K$_{2}$NaAg$_{3}$C$_{6}$N$_{6}$ [P$\bar{3}$1m], Si$_{\mathrm{C}}$ defect, 1 of 12 replaced by PBEsol => calculated width of the largest electronic gap close to E$_{F}$ 2.030 eV, calculated HOMO-LUMO gap 2.030 eV
chalcopyrite CuGaTe$_{2}$ by CAM-B3LYP => calculated width of the largest electronic gap close to E$_{F}$ 3.586 eV, calculated HOMO-LUMO gap 3.586 eV; vs expt.: band gap = 1.23 eV (chalcopyrite)
ZnBi$_{2}$MnO$_{6}$ [R3], Cd$_{\mathrm{Zn}}$ defect, 1 of 4 replaced by HSE06 => calculated width of the largest electronic gap close to E$_{F}$ 2.069 eV, calculated HOMO-LUMO gap 2.069 eV, total magnetization of the cell 12 μB, max. atomic spin moment m$_{s}$ 2.736 μB
K2CoV2O7 [P-421m] by LDA (remark: doubtful) => calculated width of the largest electronic gap close to E$_{F}$ 0.547 eV
Mg$_{3}$BN$_{3}$ [P4/mmm], Sn$_{\mathrm{B}}$ defect, 1 of 4 replaced by HSEsol => calculated width of the largest electronic gap close to E$_{F}$ 0.448 eV, calculated HOMO-LUMO gap 0.043 eV, total magnetization of the cell 0.998 μB, max. atomic spin moment m$_{s}$ 0.153 μB
BaSc2Se4O12 [P-1], Ga substituting for Se (site 2 of 2), 1 in 8 by HISS => calculated width of the largest electronic gap close to E$_{F}$ 4.810 eV, calculated HOMO-LUMO gap 1.659 eV, total magnetization of the cell 1 μB, max. atomic spin moment m$_{s}$ 0.231 μB
Tl3TiOF5 [P1] by PBEsol => calculated width of the largest electronic gap close to E$_{F}$ 3.379 eV, calculated HOMO-LUMO gap 3.379 eV
Ga3AlN3P [Pm], O substituting for N (site 1 of 3), 1 in 12 by HSE06 => calculated width of the largest electronic gap close to E$_{F}$ 0.405 eV, calculated HOMO-LUMO gap 0.000 eV
Sr$_{2}$Sn$_{3}$O$_{8}$ [C2/m] by ωB97X => calculated width of the largest electronic gap close to E$_{F}$ 8.940 eV, calculated HOMO-LUMO gap 8.940 eV
Sn3Ge4S3Te4 [Cm] by r²SCAN => calculated width of the largest electronic gap close to E$_{F}$ 0.488 eV, calculated HOMO-LUMO gap 0.488 eV
SnGe2SiSe8 [P-4], neutral Si vacancy, 48-atom cell by HSE06 => calculated width of the largest electronic gap close to E$_{F}$ 1.397 eV, calculated HOMO-LUMO gap 1.397 eV
GeSi$_{2}$ [I4$_{1}$/amd] by TASK => calculated width of the largest electronic gap close to E$_{F}$ 0.878 eV, calculated HOMO-LUMO gap 0.878 eV
Cd$_{2}$HgS$_{2}$Te [Imm2] by HSE06 => calculated width of the largest electronic gap close to E$_{F}$ 0.894 eV, calculated HOMO-LUMO gap 0.894 eV
CsLiHgSe$_{2}$ [C2/m] by PBEsol => calculated width of the largest electronic gap close to E$_{F}$ 1.959 eV, calculated HOMO-LUMO gap 1.959 eV
Y$_{3}$Ag$_{4}$InS$_{8}$ [C2/m], Co$_{\mathrm{Ag}}$ defect (site 1 of 3), 1 of 8 replaced by r2SCAN0 (remark: doubtful) => calculated width of the largest electronic gap close to E$_{F}$ 2.127 eV, total magnetization of the cell 2 μB
Ag3NbS2Se2 [Cmm2], Sn substituting for Nb, 1 in 4 by r²SCAN => calculated width of the largest electronic gap close to E$_{F}$ 1.721 eV, calculated HOMO-LUMO gap 0.000 eV
Sc$_{5}$In$_{3}$N$_{8}$ [Pmmm], V$_{\mathrm{In}}$ (q = 0) defect (site 3 of 3), supercell of 32 atoms by DD-r2SCANH => calculated width of the largest electronic gap close to E$_{F}$ 0.697 eV, calculated HOMO-LUMO gap 0.000 eV, total magnetization of the cell 3 μB, max. atomic spin moment m$_{s}$ 0.390 μB
Ge$_{9}$Si$_{7}$ [P3m1], As$_{\mathrm{Ge}}$ defect (site 6 of 9), 1 of 27 replaced by GFN1-xTB (tight binding) => calculated width of the largest electronic gap close to E$_{F}$ 0.254 eV, calculated HOMO-LUMO gap 0.000 eV
In3Ga4P6As [Cm], neutral In vacancy (site 2 of 3), 28-atom cell by HSE06 => calculated width of the largest electronic gap close to E$_{F}$ 1.400 eV, calculated HOMO-LUMO gap 0.000 eV
demicheleite-(Cl) (BiSCl) by GW (G0W0@HSE06) => calculated width of the largest electronic gap close to E$_{F}$ 2.919 eV, calculated HOMO-LUMO gap 2.919 eV; vs expt.: band gap = 1.9 eV (powder)
SnGe$_{2}$Si$_{7}$ [Imm2], Si$_{\mathrm{Sn}}$ (q = 0) defect, supercell of 50 atoms by TASK => calculated width of the largest electronic gap close to E$_{F}$ 0.703 eV, calculated HOMO-LUMO gap 0.703 eV
orthorhombic KMnF$_{3}$ [Pnma], Ni$_{\mathrm{Mn}}$ defect, 1 of 8 replaced by LC-ωPBE (remark: not the ground state) => calculated width of the largest electronic gap close to E$_{F}$ 9.201 eV, calculated HOMO-LUMO gap 9.201 eV, total magnetization of the cell 37 μB, max. atomic spin moment m$_{s}$ 4.457 μB
wurtzite BeO [P63mc], P substituting for O, 1 in 36 by optB86b-vdW => calculated width of the largest electronic gap close to E$_{F}$ 4.587 eV, calculated HOMO-LUMO gap 0.000 eV; vs expt.: undoped BeO (P63mc): band gap = 10.4 eV
Tl2InTiCl6 [R-3], I substituting for Cl, 1 in 18 by HISS (remark: doubtful) => calculated width of the largest electronic gap close to E$_{F}$ 3.370 eV
CsLiMnTe$_{2}$ [I$\bar{4}$m2], Cu$_{\mathrm{Mn}}$ defect, 1 of 5 replaced by HSE06 (remark: not the ground state) => calculated width of the largest electronic gap close to E$_{F}$ 2.128 eV, calculated HOMO-LUMO gap 0.000 eV, total magnetization of the cell 19 μB, max. atomic spin moment m$_{s}$ 4.457 μB
Sc$_{3}$IrO$_{6}$ [R$\bar{3}$], Y$_{\mathrm{Sc}}$ defect, 1 of 12 replaced by GW (G0W0@r2SCAN) => calculated width of the largest electronic gap close to E$_{F}$ 3.900 eV, calculated HOMO-LUMO gap 3.900 eV
NiRhF$_{6}$ [R$\bar{3}$] by HSE06 (remark: doubtful) => calculated width of the largest electronic gap close to E$_{F}$ 1.950 eV
SrBi2TiO6 [R3] by BLYP => calculated width of the largest electronic gap close to E$_{F}$ 2.961 eV, calculated HOMO-LUMO gap 2.961 eV
LaFBrI [R3m], S substituting for I, 1 in 7 by LDA => calculated width of the largest electronic gap close to E$_{F}$ 2.763 eV, calculated HOMO-LUMO gap 0.000 eV
Mg$_{5}$Zn$_{3}$O$_{8}$ [P2/m], Ga$_{\mathrm{Mg}}$ defect (site 3 of 3), 1 of 10 replaced by HSE06 => calculated width of the largest electronic gap close to E$_{F}$ 3.811 eV, calculated HOMO-LUMO gap 0.000 eV
tetragonal AgInGeS4 [I-4, tetragonal], Cl-on-S substitution, 1 in 20 by HSE06 => calculated width of the largest electronic gap close to E$_{F}$ 1.212 eV, calculated HOMO-LUMO gap 1.212 eV, total magnetization of the cell 1 μB, max. atomic spin moment m$_{s}$ 0.239 μB
Pb$_{2}$SnSTe$_{2}$ [P3m1], Se$_{\mathrm{Te}}$ defect (next to 6 Pb), 1 of 8 replaced by HSE06 (remark: doubtful: the cells may differ in a second way, such as a distortion that only some of them made, so their differences needn't come from the stated change) => calculated width of the largest electronic gap close to E$_{F}$ 0.518 eV, calculated HOMO-LUMO gap 0.518 eV